Simulation summary

orthorhombic WNbZr (Imma, no. 74) was studied in r2SCAN, where its lattice constant a equals 5.404 Å, its lattice constant b equals 5.539 Å, its lattice constant c equals 7.731 Å, its density equals 10.56 g/cm³, its mean distance to the nearest neighbour equals 2.873 Å and its mean distance from Nb to its 6 nearest neighbours equals 2.746 Å. Within r2SCAN, 3R-CuYO$_{2}$ is found to have a lattice constant a of 3.531 Å, a lattice constant c of 17.06 Å, a density of 4.990 g/cm³, a mean distance to the nearest neighbour of 1.933 Å and a mean distance from Y to its 6 nearest neighbours of 2.282 Å. Experimentally, CuYO2 (R-3m) has a = 3.533, c = 17.136 Å (delafossite). Within r2SCAN, trigonal Bi$_{2}$CoO$_{6}$ (P$\bar{3}$1m, no. 162) (uniaxially strained by +1.6% along [0001]) (remark: doubtful: two programs disagree under PBEsol) is found to have a lattice constant a of 5.435 Å, a lattice constant c of 4.457 Å, a mean distance to the nearest neighbour of 2.126 Å, a shortest distance from O to its first shell of neighbours of 2.125 Å, a longest distance from O to its first shell of neighbours of 2.130 Å and a mean transverse strain of -0.345 %. orthorhombic ordered PbSe$_{0.6}$Te$_{0.4}$ (Immm, no. 71) was studied in r2SCAN, where its lattice constant a equals 4.465 Å, its lattice constant b equals 6.341 Å, its lattice constant c equals 22.35 Å, its density equals 8.020 g/cm³, its mean distance to the nearest neighbour equals 3.117 Å and its shortest distance from Se to its first shell of neighbours equals 3.070 Å. tetragonal ordered Hf$_{0.75}$Zr$_{0.25}$O$_{2}$ (P$\bar{4}$m2, no. 115) was studied in PBEsol, where its lattice constant a equals 3.571 Å, its lattice constant c equals 10.34 Å, its density equals 9.504 g/cm³, its mean distance to the nearest neighbour equals 2.064 Å, its shortest distance from Hf to its first shell of neighbours equals 2.063 Å and its longest distance from Hf to its first shell of neighbours equals 2.063 Å. monoclinic In$_{2}$Ga$_{3}$As$_{4}$Sb (Cm, no. 8) was studied in r2SCAN, where its lattice constant a equals 13.84 Å, its lattice constant b equals 4.199 Å, its lattice constant c equals 10.28 Å, its density equals 5.472 g/cm³, its mean distance to the nearest neighbour equals 2.511 Å and its β of the conventional cell equals 119.1 °. Within HSE06, orthorhombic CdP$_{2}$ is found to have a lattice constant a of 9.939 Å, a lattice constant b of 5.439 Å, a lattice constant c of 5.208 Å, a density of 4.114 g/cm³, a mean distance to the nearest neighbour of 2.301 Å and a shortest distance from P to its first shell of neighbours of 2.170 Å. When it is measured, a = 9.9, b = 5.408, c = 5.171 Å (diffraction, on the paper's own axes) and the density is 4.18 g/cm³ (α, single crystal, X-ray). trigonal BiPtBaO$_{6}$ (P312, no. 149) (uniaxially strained by -1% along [11$\bar{2}$0]) was studied in r2SCAN, where its lattice constant a equals 5.456 Å, its lattice constant c equals 5.776 Å, its density equals 7.166 g/cm³, its mean distance to the nearest neighbour equals 2.066 Å, its shortest distance from Ba to its first shell of neighbours equals 2.678 Å and its longest distance from Ba to its first shell of neighbours equals 2.688 Å. cubic AlZnIrTi (F$\bar{4}$3m, no. 216) was studied in r2SCAN, where its lattice constant a equals 6.120 Å, its density equals 9.635 g/cm³, its mean distance to the nearest neighbour equals 2.650 Å, its shortest distance from Al to its first shell of neighbours equals 2.650 Å and its longest distance from Al to its first shell of neighbours equals 2.650 Å. monoclinic Al$_{2}$ZnGeN$_{4}$ (Pm, no. 6) was studied in r2SCAN, where its lattice constant a equals 5.092 Å, its lattice constant b equals 3.118 Å, its lattice constant c equals 5.498 Å, its density equals 4.718 g/cm³, its mean distance to the nearest neighbour equals 1.867 Å and its β of the conventional cell equals 90.03 °. Ta2PtCu3 (R-3m) was studied in r2SCAN, where its lattice constant a equals 4.880 Å, its lattice constant c equals 12.34 Å, its density equals 14.63 g/cm³ and its mean distance to the nearest neighbour equals 2.590 Å. Within HSE06, rutile-type CaBr$_{2}$ is found to have a lattice constant a of 6.835 Å, a lattice constant c of 4.393 Å, a density of 3.235 g/cm³ and a mean distance to the nearest neighbour of 2.907 Å. In experiments on CaBr2 (Pnnm), the density is 3.35 g/cm³ (298 K). monoclinic CrTiNa$_{2}$S$_{4}$ (P2/m, no. 10) was studied in r2SCAN, where its lattice constant a equals 6.273 Å, its lattice constant b equals 3.599 Å, its lattice constant c equals 6.814 Å, its density equals 3.107 g/cm³, its mean distance to the nearest neighbour equals 2.554 Å and its β of the conventional cell equals 107.8 °. Within HSE06, tetragonal Al$_{2}$Ga$_{2}$InAs$_{5}$ (I$\bar{4}$m2, no. 119) is found to have a lattice constant a of 4.076 Å, a lattice constant c of 28.87 Å, a density of 4.727 g/cm³ and a mean distance to the nearest neighbour of 2.483 Å. hexagonal Mg$_{3}$N$_{2}$ (P6$_{3}$/mmc, no. 194) ((0001) in-plane biaxial strain of +2%) was studied in r2SCAN, where its lattice constant a equals 3.523 Å, its lattice constant c equals 11.96 Å, its density equals 2.608 g/cm³, its mean distance to the nearest neighbour equals 2.080 Å, its shortest distance from N to its first shell of neighbours equals 2.034 Å and its longest distance from N to its first shell of neighbours equals 2.243 Å. Measurements on unstrained Mg3N2 (body-centred cubic, Ia-3) find a density of 2.71 g/cm³. Within r2SCAN, orthorhombic In$_{5}$As$_{3}$SO$_{2}$ (Pmm2, no. 25) (uniaxially strained by +0.8% along [100]) is found to have a lattice constant a of 3.998 Å, a lattice constant b of 12.55 Å, a lattice constant c of 5.778 Å, a density of 4.943 g/cm³, a mean distance to the nearest neighbour of 2.323 Å and a shortest distance from As to its first shell of neighbours of 2.577 Å. tetragonal CaSrSb (I4/mmm, no. 139) (pressurized to 2 GPa) was studied in r2SCAN, where its lattice constant a equals 4.802 Å, its lattice constant c equals 17.09 Å, its density equals 4.204 g/cm³, its mean distance to the nearest neighbour equals 3.298 Å, its shortest distance from Ca to its first shell of neighbours equals 3.285 Å and its longest distance from Ca to its first shell of neighbours equals 3.827 Å. trigonal Bi$_{2}$In$_{2}$Se$_{5}$ (P$\bar{3}$m1, no. 164) ((0001) in-plane biaxial strain of -3%) was studied in r2SCAN+D3(BJ), where its lattice constant a equals 4.038 Å, its lattice constant c equals 16.83 Å, its density equals 7.282 g/cm³, its mean distance to the nearest neighbour equals 2.852 Å, its shortest distance from Bi to its first shell of neighbours equals 2.824 Å and its longest distance from Bi to its first shell of neighbours equals 3.093 Å. monoclinic Mo$_{2}$HfO$_{8}$ (C2/c, no. 15) was studied in HSE06, where its lattice constant a equals 11.33 Å, its lattice constant b equals 8.012 Å, its lattice constant c equals 7.453 Å, its density equals 5.786 g/cm³, its mean distance to the nearest neighbour equals 1.816 Å and its β of the conventional cell equals 122.3 °. In experiments on it, a = 11.414, b = 7.91, c = 7.439 Å (powder X-ray diffraction, on the paper's own axes). tetragonal HfGeTe (P4/nmm, no. 129) was studied in PBEsol, where its lattice constant a equals 3.837 Å, its lattice constant c equals 8.447 Å, its density equals 10.11 g/cm³ and its mean distance to the nearest neighbour equals 2.827 Å. In the lab, it shows a = 3.87, c = 8.5 Å (tetragonal) and a density of 9.88 g/cm³ (tetragonal, X-ray density). Within r2SCAN, RhPt2Cd (C2/m) is found to have a lattice constant a of 5.627 Å, a lattice constant b of 7.907 Å, a lattice constant c of 2.804 Å, a density of 16.12 g/cm³, a mean distance to the nearest neighbour of 2.798 Å and a mean distance from Cd to its 12 nearest neighbours of 2.804 Å. orthorhombic Zn$_{2}$Mg$_{2}$S$_{3}$Te (Amm2, no. 38) (uniaxially strained by -3.6% along [010]) was studied in r2SCAN, where its lattice constant a equals 4.013 Å, its lattice constant b equals 7.830 Å, its lattice constant c equals 11.74 Å, its density equals 3.630 g/cm³, its mean distance to the nearest neighbour equals 2.413 Å and its shortest distance from Zn to its first shell of neighbours equals 2.354 Å. orthorhombic ordered BaSe$_{0.25}$Te$_{0.75}$ (Pmmm, no. 47) was studied in r2SCAN, where its lattice constant a equals 4.912 Å, its lattice constant b equals 6.975 Å, its lattice constant c equals 9.858 Å, its density equals 4.970 g/cm³, its mean distance to the nearest neighbour equals 3.443 Å and its shortest distance from Ba to its first shell of neighbours equals 3.391 Å. orthorhombic Ag$_{3}$AuLa$_{2}$ (Pmm2, no. 25) (pressurized to 2 GPa) was studied in r2SCAN, where its lattice constant a equals 3.621 Å, its lattice constant b equals 4.765 Å, its lattice constant c equals 8.268 Å, its density equals 9.291 g/cm³, its mean distance to the nearest neighbour equals 2.912 Å and its shortest distance from La to its first shell of neighbours equals 3.243 Å.